First-principles data

Task: estimate the evGW0@r2SCAN result for Sc2Te2Se in Cc (+4.5% shear strain between [010] and [001]).
Answer: computed smallest direct gap 1.858 eV

Task: estimate the DFT-PBEsol result for AcScSO6 in P312.
Answer: computed smallest direct gap 2.547 eV

Q: What does TASK give for scandium gallium nitride (ScGa$_{5}$N$_{6}$) in P-4m2?
A: The computed smallest direct gap is 2.965 eV.

Task: estimate the DFT-HSE06 result for sodium scandium bismuth oxide (NaScBi$_{2}$O$_{6}$) in R3 (-3% (0001) biaxial strain).
Answer: computed smallest direct gap 2.060 eV

Q: What does r2SCAN+rVV10 give for GeBi$_{2}$SeTe$_{3}$ in R3m?
A: The computed smallest direct gap is 0.227 eV.

Task: estimate the r2SCAN+SOC result for Al$_{2}$In$_{3}$P$_{2}$As$_{3}$ in R3m.
Answer: computed smallest direct gap 0.994 eV

Q: What does DD-r2SCANH give for PbZn3S4 in P-43m?
A: The computed smallest direct gap is 2.929 eV.

Task: estimate the sX-LDA result for chalcopyrite copper indium sulfide in I-42d.
Answer: computed smallest direct gap 1.281 eV
As measured, it has a band gap of 1.5 eV (chalcopyrite).

Q: What does LDA (VWN) give for Ca$_{2}$STe in P4/mmm?
A: The computed smallest direct gap is 1.658 eV.

Task: estimate the DFT-PBEsol result for cubic perovskite cesium calcium bromide in Pm-3m (+1% uniaxial strain parallel to [001]).
Answer: computed smallest direct gap 4.614 eV

Q: What does HSEsol give for InGa3P2As2 in R3m?
A: The computed smallest direct gap is 0.905 eV.

Task: estimate the DFT-HSE06 result for hexagonal gallium phosphide (+2.4% (10-10) biaxial strain).
Answer: computed smallest direct gap 2.135 eV
Measurements on GaP (P63mc) find a band gap of 2.19 eV (nanostructure, film, 10 K, photoluminescence excitation).

Task: estimate the DFT-HSE06 result for CuCNTe in P63mc.
Answer: computed smallest direct gap 2.318 eV

Task: estimate the evGW@r2SCAN result for cubic perovskite yttrium orthoaluminate.
Answer: computed smallest direct gap 6.240 eV

Q: What does PBE0@PBE give for Li$_{4}$NCl in R-3m?
A: The computed smallest direct gap is 3.798 eV.

Q: What does DFT-HSE06 give for lithium copper bismuth sulfide (LiCu$_{2}$BiS$_{4}$) in I-42m (+0.75% (001) biaxial strain) (remark: doubtful)?
A: The computed smallest direct gap is 0.252 eV.